Simulation summary

Lu4Nb3O16As [No. 81] / r2SCAN+rVV10 / atomic volume: 11.6 Å^3/atom
Bi2Pd2RhLi [No. 164] / PBE / atomic volume: 18.9 Å^3/atom
germanium dioxide [No. 122] / r2SCAN+rVV10 / atomic volume: 15.5 Å^3/atom [experiment: GeO2 (P42/mnm): volume = 9.20 Å³/atom (diffraction)]
Al2LiKTe4 [No. 82] / r²SCAN / atomic volume: 33.7 Å^3/atom
Ru2ReHf3Si3 [No. 38] / r2SCAN+rVV10 / atomic volume: 15.4 Å^3/atom
Ti8CO4 [No. 115] / r2SCAN+rVV10 / atomic volume: 11.4 Å^3/atom
Pt2Li5 [No. 127] / LDA / atomic volume: 14.2 Å^3/atom
LiBI4 [No. 82] / r2SCAN+rVV10 / atomic volume: 34.8 Å^3/atom